Computed values

K2BaIrO4 [I-4m2]; SevenNet-0 (machine-learned potential); average volume per atom: 19 Å3/atom
scheelite-type YVO4, uniaxial [001] strain of -1.5%; SevenNet-0 (machine-learned potential); average volume per atom: 12 Å3/atom; vs lab value: unstrained YVO4 (I41/amd): volume 13.28 Å³/atom (diffraction)